## InScO₃ (P3m1, no. 156)
SevenNet-l3i5 (machine-learned potential) results
remark: without LO-TO splitting
maximum zone-center phonon frequency (no LO-TO splitting): 555 cm⁻¹

## Ru₂Ni (Fm-3m, no. 225)
MACE-MPA-0 (machine-learned potential) results
remark: without LO-TO splitting
maximum zone-center phonon frequency (no LO-TO splitting): 244 cm⁻¹

## Pt2GeSi (Pmn21)
GGA-PBE results
remark: without LO-TO splitting
maximum zone-center phonon frequency (no LO-TO splitting): 380 cm⁻¹

## B3 BeSe, uniaxial strain ∥ [111]: -3.6%
PBE+D3(BJ) results
remark: without LO-TO splitting
maximum zone-center phonon frequency (no LO-TO splitting): 552 cm⁻¹
experiment: BeSe (F-43m): highest zone-centre phonon 501 cm⁻¹ (film, Raman scattering)

## ZrTi₄N₅ (R-3m, no. 166)
MACE-MPA-0 (machine-learned potential) results
remark: without LO-TO splitting
maximum zone-center phonon frequency (no LO-TO splitting): 560 cm⁻¹

## CuZn (Pm-3m, no. 221), fixed AuZn cell
rVV10 results
remark: without LO-TO splitting
maximum zone-center phonon frequency (no LO-TO splitting): 98 cm⁻¹

## AlB2-type YB₂, -3% strain along [11-20], no Poisson relaxation
PET-MAD-S 1.6 (machine-learned potential) results
remark: without LO-TO splitting
maximum zone-center phonon frequency (no LO-TO splitting): 653 cm⁻¹

## WRuN₂ (P6₃/mmc, no. 194)
PET-MAD-S 1.6 (machine-learned potential) results
remark: without LO-TO splitting
maximum zone-center phonon frequency (no LO-TO splitting): 580 cm⁻¹

## C15 ScAl₂, (001) plane strained biaxially by +1.5%
PET-OMat-S (machine-learned potential) results
remark: without LO-TO splitting
maximum zone-center phonon frequency (no LO-TO splitting): 444 cm⁻¹

## In₂GaPSb₂ (Imm2, no. 44)
PET-OMat-S (machine-learned potential) results
remark: without LO-TO splitting
maximum zone-center phonon frequency (no LO-TO splitting): 287 cm⁻¹

## K₂PdC₂ (P-3m1, no. 164), uniaxial strain ∥ [0001]: -1.2%
vdW-DF-cx results
remark: without LO-TO splitting
maximum zone-center phonon frequency (no LO-TO splitting): 1848 cm⁻¹
experiment: unstrained K2PdC2 (P-3m1): highest zone-centre phonon 1850 cm⁻¹ (powder, Raman)

## Ge₃Si₃N₈ (C2, no. 5), uniaxial strain ∥ [001]: +1.6%
GGA-PBEsol results
remark: without LO-TO splitting
maximum zone-center phonon frequency (no LO-TO splitting): 904 cm⁻¹

## rock-salt InN
GGA-PBE results
remark: without LO-TO splitting
maximum zone-center phonon frequency (no LO-TO splitting): 248 cm⁻¹
experiment: InN (F-43m): highest zone-centre phonon 457 cm⁻¹ (film, Raman scattering)

## LaLuAl2O6 (R32)
GGA-PBE results
remark: without LO-TO splitting
maximum zone-center phonon frequency (no LO-TO splitting): 728 cm⁻¹

## La₂O₃ (P-3m1, no. 164)
PET-OMat-S (machine-learned potential) results
remark: without LO-TO splitting
maximum zone-center phonon frequency (no LO-TO splitting): 428 cm⁻¹
experiment: highest zone-centre phonon 408 cm⁻¹ (single crystal, Raman spectroscopy)

## TiN, uniaxial strain ∥ [001]: -2%
r²SCAN+D3(BJ)-ATM results
remark: without LO-TO splitting
maximum zone-center phonon frequency (no LO-TO splitting): 592 cm⁻¹

## B2 CoAl (Pm-3m)
LDA results
remark: without LO-TO splitting
maximum zone-center phonon frequency (no LO-TO splitting): 349 cm⁻¹

## ZrTiSi₂ (Pmmm, no. 47)
GGA-PBE results
remark: without LO-TO splitting
maximum zone-center phonon frequency (no LO-TO splitting): 364 cm⁻¹

## SiC (P-6m2, no. 187)
GFN1-xTB (tight binding) results
remark: without LO-TO splitting
maximum zone-center phonon frequency (no LO-TO splitting): 891 cm⁻¹
experiment: SiC (3-layer polytype, F-43m): highest zone-centre phonon 795 cm⁻¹ (Raman)

## Nb2Cd3P4 (P-43m)
MACE-MPA-0 (machine-learned potential) results
remark: without LO-TO splitting
maximum zone-center phonon frequency (no LO-TO splitting): 280 cm⁻¹

## HfZrRe₂Si₂ (Amm2, no. 38)
PET-OMAD-S (machine-learned potential) results
remark: without LO-TO splitting
maximum zone-center phonon frequency (no LO-TO splitting): 464 cm⁻¹

## alpha′-Ag3In (Pm-3m), at 20 GPa
CHGNet 0.3.0 (machine-learned potential) results
remark: without LO-TO splitting
maximum zone-center phonon frequency (no LO-TO splitting): 205 cm⁻¹

## ScAlGa₂N₄ (R3m, no. 160)
GGA-PBE results
remark: without LO-TO splitting
maximum zone-center phonon frequency (no LO-TO splitting): 689 cm⁻¹

## ScTaO₄ (P-4m2, no. 115)
MACE-MPA-0 (machine-learned potential) results
remark: without LO-TO splitting
maximum zone-center phonon frequency (no LO-TO splitting): 647 cm⁻¹